We ran r2SCAN+rVV10 on SiHCl3 (space group Pnma, No. 62) and found that its ΔEf is -1.14 eV per atom. When LaYO2(C2O4) (space group Fmm2) is calculated with HSE06, the ΔEf is -2.43 eV per atom. When SnO (space group Pmn2_1, No. 31) is calculated with r2SCAN+rVV10, the magnetic moment per atom is 0.00 Bohr magnetons per atom. When MoGaLa2O6 (space group P2_1/c, No. 14) is calculated with r2SCAN, the D_calc is 7.12 g/cm³, the decomposition energy (negative if stable) is 57 meV atom⁻¹ and the crystal binding energy relative to isolated atoms is 6.21 eV per atom. When Ga2MgSc2 (space group P4/mbm, No. 127) is calculated with r2SCAN, the magnetic moment per atom is 0.00 Bohr magnetons per atom. We ran r2SCAN+rVV10 on MgBeS2 (space group P3m1) and found that its ΔEf is -1.30 eV per atom. We ran r2SCAN on NiPS (space group P2_1, No. 4) and found that its ΔEf is -0.42 eV per atom. When AuPt2B2 (space group P6_3/mmc, No. 194) (spin-unpolarized) is calculated with r2SCAN, the D_calc is 15.43 g/cm³, the crystal binding energy relative to isolated atoms is 5.29 eV per atom and the DOS at the Fermi level is 0.33 per eV per atom. We ran PBE on CsTlSe (space group P63mc) and found that its magnetic moment per atom is 0.00 Bohr magnetons per atom. We ran r2SCAN+rVV10 on FeCl3 (space group R-3c, No. 167) and found that its D_calc is 3.23 g/cm³, its decomposition energy (negative if stable) is 49 meV atom⁻¹ and its crystal binding energy relative to isolated atoms is 3.32 eV per atom. In the lab, FeCl3 (R-3) shows a density of 2.898 g/cm³ (298 K) and a cohesive energy of 1180.8 kJ/mol (298.15 K, atomisation enthalpy at 298 K). We ran r2SCAN on NiScGe2 (space group Immm, No. 71) and found that its D_calc is 6.42 g/cm³, its decomposition energy (negative if stable) is 17 meV atom⁻¹, its crystal binding energy relative to isolated atoms is 4.73 eV per atom and its DOS at the Fermi level is 0.39 per eV per atom. When AsCl2F (space group P2_12_12_1, No. 19) is calculated with r2SCAN+rVV10, the D_calc is 2.92 g/cm³, the decomposition energy (negative if stable) is 24 meV atom⁻¹ and the crystal binding energy relative to isolated atoms is 2.99 eV per atom. We ran PBEsol on La7Ir2P6 (space group P-3m1) and found that its magnetic moment per atom is 0.00 Bohr magnetons per atom. We ran r2SCAN on Bi2SiO5 (space group C2/m, No. 12) and found that its V/N is 13.5 Å3/atom. We ran r2SCAN on FeLiF4 (space group C2, No. 5) and found that its magnetic moment per atom is 0.28 Bohr magnetons per atom. When YInBr4 (space group I41/a) is calculated with optB86b-vdW, the ΔEf is -1.42 eV per atom. When Tl2SnS3 (space group C2/m) is calculated with r2SCAN, the V/N is 28.2 Å3/atom. When it is measured, the volume is 27.15 Å³/atom (diffraction). We ran r2SCAN+rVV10 on TlNaCl2 (space group Fd-3m, No. 227) and found that its magnetic moment per atom is 0.00 Bohr magnetons per atom. We ran r2SCAN on BeOsTa (space group P-62m, No. 189) and found that its D_calc is 16.15 g/cm³, its crystal binding energy relative to isolated atoms is 7.20 eV per atom and its DOS at the Fermi level is 0.167 per eV per atom. When Ac2Sr6O9 (space group P-31m, No. 162) is calculated with r2SCAN, the D_calc is 5.84 g/cm³, the decomposition energy (negative if stable) is 88 meV atom⁻¹ and the crystal binding energy relative to isolated atoms is 5.62 eV per atom. We ran r2SCAN on MnP-type NiSi (space group Pnma, No. 62) and found that its bulk modulus is 181 GPa. When NiSi (Pnma) is measured, the bulk modulus is 165 GPa (powder, 300 K, synchrotron X-ray diffraction in a diamond anvil cell). We ran r2SCAN on Sc4H7 (space group P-43m, No. 215) and found that its D_calc is 2.87 g/cm³, its decomposition energy (negative if stable) is 11 meV atom⁻¹, its crystal binding energy relative to isolated atoms is 3.65 eV per atom and its DOS at the Fermi level is 0.19 per eV per atom. When PdK2I3Cl (space group Amm2, No. 38) is calculated with HSE06, the calculated smallest direct gap is 1.73 eV. We ran r2SCAN+U on hexagonal perovskite CoRbCl3 (space group P6_3/mmc, No. 194) and found that its ΔEf is -1.57 eV per atom. When GdSr2TlTe4 (space group I4/mmm, No. 139) is calculated with r2SCAN, the max. atomic moment is 7.04 Bohr magnetons, the Js is 0.00 T and the energy of the lowest non-ferromagnetic order relative to the ferromagnetic state is -6 meV per magnetic atom. When Ti7C4O6 (space group R-3m) is calculated with r2SCAN+rVV10, the V/N is 10.9 Å3/atom. When Cu3Se2 (space group P-42_1m, No. 113) is calculated with PBE, the ΔEf is -0.13 eV per atom. Experiment gives Cu3Se2 (P-421m) a formation enthalpy of -96.8 kJ/mol (298.15 K, mean of direct synthesis calorimetry and electrochemical cell results). We ran r2SCAN+U on Rb2BaNi2O5 (space group Cmcm) and found that its V/N is 18.1 Å3/atom. We ran derived from r2SCAN and from AFQMC on cohesion (with the RPA's size correction) on NaSi2N3 (space group Cmc21) and found that its AFQMC cohesive energy density is 0.514 eV/Å³. When BaAu2C4N4 (space group I4/mmm, No. 139) is calculated with r2SCAN, the ΔEf is -0.14 eV per atom. When Pt3Si2S6 (space group R-3m) is calculated with r2SCAN+rVV10, the V/N is 27.4 Å3/atom. We ran r2SCAN on CaSiN2 (space group P2_12_12_1, No. 19) and found that its ΔEf is -1.43 eV per atom.